Calculated properties

PET-MAD-S 1.6 (machine-learned potential) gives macedonite (O3PbTi) (8 GPa) a cell volume per atom of 12 A^3/atom. Experiment gives O3PbTi (P4mm) at ambient pressure a volume of 12.67 Å³/atom (158 K, diffraction).
PBEsol predicts that P2Ru2Y (I4/mmm) has a cell volume per atom of 15 A^3/atom.
PW91 predicts that calcite (CCaO3) (-0.8% isotropic strain within the (0001) plane) has a cell volume per atom of 13 A^3/atom. As measured, unstrained CCaO3 (R-3c) has a volume of 12.27 Å³/atom (diffraction).
GFN1-xTB (tight binding) gives B2NP (P3m1) (-0.75% isotropic strain within the (0001) plane) a cell volume per atom of 9 A^3/atom.
LDA gives AlGaSb2 (P-4m2) a cell volume per atom of 28 A^3/atom.
r²SCAN predicts that δ-AuSn (-1.6% isotropic strain within the (11-20) plane) has a cell volume per atom of 23 A^3/atom. In the lab, unstrained AuSn (P63/mmc) shows a volume of 22.35 Å³/atom (diffraction).
PET-OMAD-S+D3(BJ) (machine-learned potential) predicts that 6H-CSi (P63mc) has a cell volume per atom of 10 A^3/atom. In the lab, CSi (P63mc) shows a volume of 10.36 Å³/atom (6-layer polytype, diffraction).
MACE-MPA-0 (machine-learned potential) predicts that C3NbTaV (I4mm) has a cell volume per atom of 11 A^3/atom.
PBE gives fluorite-type H2Lu (Fm-3m) a cell volume per atom of 11 A^3/atom. Experimentally, it has a volume of 10.62 Å³/atom (diffraction).
SCC-DFTB (tight binding) predicts that diamond cubic Si (Fd-3m) has a cell volume per atom of 20 A^3/atom. Experimentally, it has a volume of 20.02 Å³/atom (298 K, diffraction).
PBEsol predicts that C2VZr (R3m) has a cell volume per atom of 13 A^3/atom.
Stillinger-Weber (force field) gives hawleyite (CdS) (+2.4% uniaxial deformation along [111]) a cell volume per atom of 25 A^3/atom. Measurements on unstrained CdS (F-43m) find a volume of 24.81 Å³/atom (diffraction).